formula; symmetry; case; experimental value; method; remark; result
TaWCN; #157; -; -; DFT (PBE); -; calculated energy band gap 0.0 eV
SnSi5C6; P3m1; -; -; PET-OMAD-S+D3(BJ) (machine-learned potential); -; cell volume per atom 11 Å^3/atom
TiTaNb2N4; #123; at 1.5 GPa; -; DFT (PBE); -; DOS within ~0.2 eV of EF 0.463 states/eV per atom
SiGe; #51; at 3 GPa; Si0.5Ge0.5 (alloy, amorphous): optical gap = 1.43 eV (film, hydrogenated a-Si,Ge:H, about 50 at.% Ge, magnetron sputtered, Tauc plot); GW (G₀W₀@PBEsol); -; calculated energy band gap 0.8 eV
LaCuS2; P21/c; +1% uniaxial strain along [010]; -; SevenNet-0 (machine-learned potential); -; "E(ε) − E(0) 0.477 meV per atom; uniaxial stress (tension positive) 0.723 GPa"
In3GaAl4O12; #146; at 10 GPa; -; DFT (PBEsol); doubtful; directionally averaged hole effective mass (harmonic mean) 2.649 m_0
rhombohedral BaTiO3; #160; +1.6% biaxial strain in the (10-10) plane; unstrained BaTiO3 (R3m): volume = 12.84 Å³/atom (diffraction); WC; -; cell volume per atom 13 Å^3/atom
Ga3B5N6P2; #156; on the lattice of Al3B5N6P2; -; r2SCAN+rVV10; -; "avg. NN distance rNN 1.715 Å; average distance from the Ga site to its 3 nearest neighbors 1.724 Å"